DFT results

Compound	Space group	Functional	Bulk modulus [GPa]	experimental value
CaScBi	I4/mmm	r2SCAN meta-GGA	47	-
ordered Hf0.5Zr0.5Rh	Fm-3m	r2SCAN meta-GGA	181	-
Gd2AgSi3	Imm2	r2SCAN+rVV10	100	-
h-yttrium manganate	P63cm	r2SCAN meta-GGA	167	-
rubidium hafnium nitride (RbHf2N3)	I4/mmm	r2SCAN meta-GGA	159	-
kyawthuite (bismuth antimonate)	C2/c	r2SCAN meta-GGA	99	-
Hf5TiC5	C2/m	r2SCAN meta-GGA	217	-
Lu-Mn-Sn compound LuMn6Sn6	P6/mmm	r2SCAN meta-GGA	65	-
sodium calcium manganese nitride (Na3CaMnN3)	C2/m	r2SCAN meta-GGA	34	-
sodium thorium selenide (NaTh4Se5)	I4/mmm	r2SCAN meta-GGA	90	-
As4Se3 (tetraarsenic triselenide)	R-3m	r2SCAN+D4	38	-
beta-nickel diphosphate	-	r2SCAN+U	150	-
ordered Zr1.5Ti0.5C	R3m	r2SCAN meta-GGA	125	-
ordered Mg0.8Zn0.2O	C2/m	r2SCAN meta-GGA	171	-
V3Zn3N	Fd-3m	r2SCAN meta-GGA	185	-
Sc-Mn-Al compound ScMnAl4	I4/mmm	r2SCAN meta-GGA	93	-
Li2HfTeO6	R3	r2SCAN+rVV10	142	-
PbBiSe2F	P4/nmm	r2SCAN+rVV10	54	-
B-type yttrium(III) oxide	-	r2SCAN meta-GGA	154	bulk modulus 159 GPa (powder, pressure-volume equation of state)
BaPd5As3	Cmcm	r2SCAN meta-GGA	109	-
strontium gallium ruthenium fluoride (Sr7GaRu8F48)	P1	r2SCAN meta-GGA	42	-
Sc-Mg-In compound Sc3MgIn4	I4/mmm	r2SCAN meta-GGA	67	-
K3BN2	P21/c	r2SCAN meta-GGA	34	-
gamma-eucryptite (LiAlSiO4)	Pc	r2SCAN meta-GGA	61	-